DFT results

Crystal	Space group	System	Method	Remark	Volume [Å³/atom]	measured
As4O7	P-1	-	r2SCAN meta-GGA	-	13	-
La2PtSe	R-3m	-	DFT (PBEsol)	-	27	-
GeHf2	I4/mcm	under uniaxial strain of +1% in the [110] direction	r2SCAN+SOC	-	19	-
Ba2GeSe4	P21/m	-	DFT (PBEsol)	-	30	volume = 30.72 Å³/atom (diffraction)
Au2CdMg5Pt4	I4/mmm	-	DFT (PBEsol)	-	16	-
AsMg4P2Rb	P4/mmm	under uniaxial strain of +3.6% in the [100] direction	r2SCAN meta-GGA	-	26	-
SiBr3	R-3	at 2 GPa	rVV10	-	29	SiBr3 (C2/m) at ambient pressure: volume = 33.76 Å³/atom (173 K, diffraction)
Pb2S2SnTe	P-3m1	at 4 gigapascals	r2SCAN-L	-	27	-
AcBrS	P4/nmm	-	HSE06 hybrid DFT	-	32	-
Cl2FOP	P21/c	at 8 gigapascals	HSE06+D3(BJ)	-	16	-
Fe3GaIr4	P4/mmm	-	SevenNet-0 (machine-learned potential)	doubtful: it relaxed to a cell whose proportions differ from the given one's by over 8%	14	-
Cd6HgSeTe6	R3m	-	DFT (PBEsol)	-	33	-
RuRhPt2	P4/mmm	-	r2SCAN meta-GGA	-	14	-
stannite-type Cu2GeHgS4	-	+0.5% (110) biaxial strain	HSE06 hybrid DFT	-	20	unstrained Cu2GeHgS4 (I-42m): volume = 19.84 Å³/atom (diffraction)
Mo2GeN	P63/mmc	-	r2SCAN meta-GGA	-	13	-
AsCu2Ni2P	P4mm	-	DFT (PBEsol)	-	12	-
Al4FeNi3	P4/mmm	+1.2% (100) biaxial strain	EAM (force field)	-	13	-
Ta2VRh	P4/mmm	-	PET-OMat-S (machine-learned potential)	-	16	-
HfMo3S6Te2	P3m1	-	vdW-DF3-opt2	-	20	-
Cu2Al2SeSTe2	C2	-1.5% uniaxial strain along [010]	DFT (PBEsol)	-	23	-
GaAl3Bi4	P-4m2	-	r2SCAN meta-GGA	-	32	-
BiSbTe3	P21/m	-	DFT (PBEsol)	-	35	-
MgAg2GeS4	P-42m	-	DFT (PBEsol)	-	22	-
Al4CoCu	R-3m	-	r2SCAN meta-GGA	-	15	-
cubic ClCsO4	-	-	r2SCAN-L	-	20	volume = 21.01 Å³/atom (diffraction)
AlB2P3	P3m1	under uniaxial strain of +0.75% in the [0001] direction	DFT-LDA	-	14	-
FeNbP	F-43m	-	DFT (PBEsol)	-	14	-
CdCsLiSeTe	C2221	-	HSE06 hybrid DFT	-	32	-
magnesium boron nitride	P4/mmm	-	PET-OMat-S (machine-learned potential)	-	11	Mg3BN3 (P63/mmc): volume = 12.46 Å³/atom (diffraction)
AlAsBSb	Pmm2	under uniaxial strain of +1.5% in the [001] direction	DFT (PBEsol)	-	21	-
calcium magnesium oxide	Pmmn	+0.8% (001) biaxial strain	PET-MAD-S 1.6 (machine-learned potential)	-	12	-
zinc-blende cadmium selenide	-	-	DFT-LDA	-	28	CdSe (P63mc): volume = 28.05 Å³/atom (diffraction)